DFT results

BaZn(CO$_{3}$)$_{2}$ in I$\bar{4}$2d by r²SCANh -> computed minimum direct energy gap 5.80 eV, mass density 3.93 g/cc, energy above the convex hull of competing phases 32 meV/atom
K$_{3}$AlF$_{6}$ (potassium hexafluoroaluminate) in Fm$\bar{3}$m by r²SCAN+rVV10 -> mass density 2.80 g/cc, energy above the convex hull of competing phases 21 meV/atom, cohesive energy of the solid 4.64 eV per atom
LiTi2Cl6 in C2/m by r²SCAN+U -> atomic volume 23.0 Å3/atom
Zn$_{2}$VN$_{3}$ in Cmc2$_{1}$ by r²SCAN+D4 -> net magnetic moment μ 0.00 μB per atom
1T-hafnium disulfide in P$\bar{3}$m1 by HSE -> computed minimum direct energy gap 2.72 eV
KTiF4 in Cmcm by r²SCAN+U -> mass density 2.85 g/cc, energy above the convex hull of competing phases -18 meV/atom
Sc$_{2}$Zr$_{3}$Si$_{4}$ in P2$_{1}$/c by GGA-PBE -> E$_{form}$ -0.84 eV per atom
MnFe$_{2}$F$_{6}$ in P4$_{2}$/mnm by r²SCAN+U -> mass density 4.12 g/cc, energy above the convex hull of competing phases 2 meV/atom
GdMgZn in P$\bar{6}$2m by GGA-PBE -> E$_{form}$ -0.28 eV per atom
MgMnBi$_{2}$ in P$\bar{3}$m1 by r²SCAN -> maximum local magnetic moment 4.00 Bohr magnetons, magnetization 0.39 T, Fermi-level spin polarization magnitude 40 %, FM stabilisation energy against the most favourable competing order 38.8 meV per magnetic atom
B$_{4}$O$_{5}$S in C2 by GGA-PBE -> atomic volume 30.6 Å3/atom
Rb2PtI5 in P4/mmm by HSE -> computed band-gap energy 0.93 eV
CsCr$_{2}$F$_{7}$ in Cmcm by r²SCAN+rVV10 -> E$_{form}$ -3.15 eV per atom
CsTlOF$_{2}$ in C2/m by HSE -> atomic volume 24.5 Å3/atom
EuYbPCl in P-3m1 by r²SCAN -> bulk elastic modulus 38 GPa
Cs$_{2}$KAuF$_{6}$ in P4/mmm, gap: HSE06, wavelength: 589, thickness: 500 by an independent-particle absorption spectrum (r²SCAN+rVV10, shifted to HSE06's gap) -> computed blueshift of the optical absorption onset from the electronic band gap 4.34 eV, absorption coefficient at 589 nm 0.00 per μm, maximum theoretical power conversion efficiency (PCE) of a solar absorber layer 500 nm thick 2.8 %, real part of the complex refractive index at 589 nm 1.58, birefringence at a wavelength of 589 nm 0.101
ordered LiIn$_{0.5}$Ga$_{0.5}$ in P6$_{3}$/mmc by r²SCAN -> E$_{form}$ -0.31 eV per atom
LiThNSe in P4/nmm by r²SCANh -> E$_{form}$ -1.96 eV per atom
Rb$_{2}$MgHfO$_{4}$ in P2/m by r²SCAN+rVV10 -> E$_{form}$ -2.72 eV per atom
CsKSnI$_{6}$ in Cm by r²SCAN+rVV10 -> mass density 4.56 g/cc, energy above the convex hull of competing phases 15 meV/atom, cohesive energy of the solid 2.54 eV per atom
Ni$_{3}$TeO$_{6}$ (nickel orthotellurate) in P$\bar{3}$1c by r²SCAN+U (remark: the magnetic order is undecided) -> maximum local magnetic moment 1.72 Bohr magnetons, magnetization 0.00 T, FM stabilisation energy against the most favourable competing order -4.6 meV per magnetic atom; vs measured: Ni3TeO6 (R3): ordered moment = 2.03 μB (for Ni, neutron powder diffraction)
ScB$_{2}$C$_{2}$ in Pbam by GGA-PBE -> G 152.2 GPa, elastic modulus 361 GPa
BaNb$_{2}$O$_{6}$ (barium metaniobate) in P6$_{3}$/mcm by a learned potential, harmonic, on a structure that the potential relaxed and DFT didn't -> wavenumber of the lowest-lying q = 0 optical phonon computed with an ML potential (negative for an unstable mode) -110 1/cm, highest zone-centre mode wavenumber from an ML force field neglecting LO/TO splitting 764 1/cm, lowest vibrational wavenumber among modes that double the unit cell (machine-learned force field, negative when imaginary) -109 1/cm, most negative phonon frequency (MLIP, 0 if no imaginary modes) -110 1/cm, highest phonon wavenumber calculated with a machine-learning force field 795 1/cm
Gd$_{2}$LuFeO$_{6}$ in P2$_{1}$/c by r²SCAN -> computed band-gap energy 1.88 eV
Sr(OH)$_{2}$·H$_{2}$O in Pm, compare: structure by RPBE -> volume calculated with the RPBE functional 11.28 Å3/atom, RPBE enthalpy of formation ΔH$_{f}$ at 0 K -1.401 eV per atom; vs measured: Sr(OH)2(H2O) (Pmc21): formation enthalpy = -302.3 kcal/mol (298 K)
LiFe$_{2}$VS$_{4}$ in P$\bar{4}$2m by r²SCAN+rVV10 -> current spin polarization along the optimal direction 0.0 %, maximum altermagnetic spin splitting 0.00 eV, average altermagnetic (AM) splitting of opposite-spin bands 0.000 eV, energy by which the lowest altermagnetic ordering is favored over its best non-AM competitor -4.2 meV per magnetic atom
LuPdN in P4/mmm by GGA-PBE -> net magnetic moment μ 0.00 μB per atom
Ni$_{7}$O$_{8}$ in C2/m by r²SCAN+U -> atomic volume 9.4 Å3/atom
AgAuGa$_{2}$O$_{4}$ in R3m by r²SCAN -> mass density 8.79 g/cc, energy above the convex hull of competing phases 4 meV/atom, cohesive energy of the solid 4.29 eV per atom
KAuTe in P6$_{3}$/mmc by r²SCAN -> computed band-gap energy 0.00 eV
LiBi$_{2}$SbO$_{6}$ in R3 by HSE -> computed band-gap energy 4.30 eV
SrMgTiO4 in P2/c by r²SCAN -> computed band-gap energy 3.87 eV